- TcSi2 (space group I4/mmm), (110) surface: r²SCAN work function Φ 4.68 eV
- (110)-oriented orthorhombic Li2HgSnSe4 surface (space group Pmn21): r²SCAN+rVV10 surface energy per unit area 0.32 J/m^2
- orthorhombic Cs2ZnSn (space group Cmcm), temperature: 300, doping: 20: scattering in proportion to the density of states in r²SCAN with spin-orbit coupling Seebeck coefficient α with DOS-proportional scattering at an n-type carrier density of 10²⁰ cm⁻³ and 300 K -53 μV K⁻¹, Seebeck coefficient at 300 K and a hole concentration of 10²⁰ cm⁻³ (scattering rate proportional to the DOS) 95 μV K⁻¹
- hexagonal MnGe (space group P63/mmc): r²SCAN magnetic moment per atom 1.53 Bohr magnetons per atom [measured: MnGe (cubic B20 (FeSi type), P213): saturation moment per atom = 1 μB (ceramic, high-field magnetisation)]